Calculated properties

Co₂AlRh₃Se₂S₆ (R3̄m, #166) / HSE06 / calculated smallest direct band-gap energy E_g,dir: 1.41 eV
K₁₂MoO₆ (R3̄, #148) / r2SCAN / calculated bandgap: 0.0 eV
LiPtO(AsO4) (P-1) / r2SCAN / G: 44 GPa / Young's modulus E: 113 GPa
NaBO2 (P63/m) / r2SCAN / mean atomic volume: 13 A^3/atom; vs experiment: NaBO2 (R-3c): volume 11.08 Å³/atom (diffraction)
bixbyite-type Bi₂O₃ / r2SCAN / mean atomic volume: 17 A^3/atom; vs experiment: Bi2O3 (P-421c): volume 16.88 Å³/atom (diffraction)
NaMo₂O₄ (P1̄, #2) / r2SCAN / B_0: 105 GPa
(100) K₂ZnSn surface (Cmcm, #63) / r2SCAN / surface energy σ: 0.2 J/m²
Tl2Nb2O7 (Ima2) / SCAN / E_form: -2.1 eV per atom
Cs₂ZnSnTe₄ (C2/c, #15) / r2SCAN+rVV10 / B_0: 19 GPa
YVO₄ (I4₁/amd, #141) / r2SCAN / lowest optical phonon frequency: 93 cm^-1 / width of the negative-permittivity region between 770 and 1250 cm⁻¹: 119 cm^-1
Nb3V3O8 (P-1) / r2SCAN+U / G: 114 GPa / Young's modulus E: 279 GPa
ScMgB₄ (Cmmm, #65) / r2SCAN / mean atomic volume: 10 A^3/atom
half-Heusler TaFeSb (F4̄3m, #216) / r2SCAN / B_0: 190 GPa
Ba₂SnSbO₆ (P4/mmm, #123) / r2SCAN+rVV10 / photon-energy span of the optically clear window above the lowest-lying plasmon mode: 2.62 eV / spectral width of the hyperbolic region: 1.40 eV / CIELAB chroma C*_ab: 15 / lightness L*: 48 / a* value: -13 / CIELAB b*: 7
HfRh₃B (Pm3̄m, #221) / r2SCAN / net magnetization: 0.0 Bohr magnetons per atom
RaAu2SnS4 (I222) / r2SCAN / theoretical density: 6.51 g cm⁻³ / energy of cohesion: 3.80 eV per atom
MgHfO₃ (R3c, #161) / r2SCAN / E_form: -3.4 eV per atom
Rh₁₁VO₁₈ (P3, #143) / r2SCAN+U / theoretical density: 7.72 g cm⁻³ / formation energy with respect to competing phases: 19 meV atom⁻¹
LiAgGa₂Te₄ (I4̄2m, #121) / r2SCAN+rVV10 / E_form: -0.5 eV per atom
ZnRuS4 (P21/c), (010) surface / r2SCAN / surface energy σ: 0.7 J/m²
δ-GaSe / r2SCAN+rVV10 / mean atomic volume: 25 A^3/atom; vs experiment: volume 24.41 Å³/atom (diffraction)
Mg₃NiO₄ (Pm3̄m, #221) / r2SCAN+U+rVV10 / E_form: -2.6 eV per atom
K₂Cu₃Se₃ (P4/nmm, #129) / r2SCAN+rVV10 / 633 nm reflectivity contrast between light polarizations: 2 points
Ti2Te (P4/nmm) / r2SCAN+rVV10 / theoretical density: 5.75 g cm⁻³ / formation energy with respect to competing phases: 65 meV atom⁻¹ / energy of cohesion: 4.62 eV per atom / electronic DOS g(E_F): 0.45 per eV per atom
(311̄) B₂O₃ surface (Cc, #9) / r2SCAN / surface energy σ: 0.8 J/m²; vs experiment: B2O3 (phase not stated): mean surface energy 0.096 J/m² (solid)
MgTiTaN3 (C2/m) / r2SCAN / B_0: 259 GPa
Lu₄HfO₈ (Cmcm, #63) / r2SCAN / theoretical density: 8.38 g cm⁻³ / formation energy with respect to competing phases: 81 meV atom⁻¹ / energy of cohesion: 7.35 eV per atom
MnP-type PtGe / r2SCAN / intermediate principal plasma energy normalized to the largest: 0.88 / planar-surface α_s: 46 % / visible light transmittance of a film 10 nm thick: 21 % / LSPR quality factor −ε′/ε″ (λ = 633 nm): 0.00 / spectral reflectance at 633 nm: 48 % / 633 nm reflectivity contrast between light polarizations: 5 points
W5O12F2 (Cmmm) / r2SCAN / mean atomic volume: 14 A^3/atom
HfSnO4 (Cmmm), temperature: 300, grain: 20, mass of: Sn, mass: 178.5 / Boltzmann equation in PET-MAD, on a structure that the potential relaxed and DFT didn't, with Sn's mass set to 178.5 / average lattice thermal conductivity at 300 K from the Boltzmann transport equation (machine-learned potential, mass of one element changed): 32.50 W/mK / κ_L along the highest-κ_L direction with one element's mass modified (BTE, MLIP, 300 K): 43.78 W/mK / phonon thermal conductivity κ_ph in the lowest-κ direction at 300 K, from the Boltzmann equation with an ML potential and a modified mass for one element: 26.67 W/mK / MLIP-BTE phonon thermal conductivity anisotropy factor (highest/lowest direction) at 300 K with one element's atomic mass modified: 1.64 / mean lattice thermal conductivity κ_l at 300 K from Boltzmann transport using an ML potential, with all elements monoisotopic and one assigned a different mass: 33.51 W/mK / mean relative phonon linewidth at 300 K (BTE, machine-learning potential, one element's mass changed): 1.00 %
LuSc3Se4 (Pm-3m) / r2SCANh / calculated bandgap: 0.0 eV
(101̄2) Ti₃SiC₂ MAX phase surface / r2SCAN / electron work function: 3.5 eV; vs experiment: Ti3SiC2 (P63/mmc): work function 5.07 eV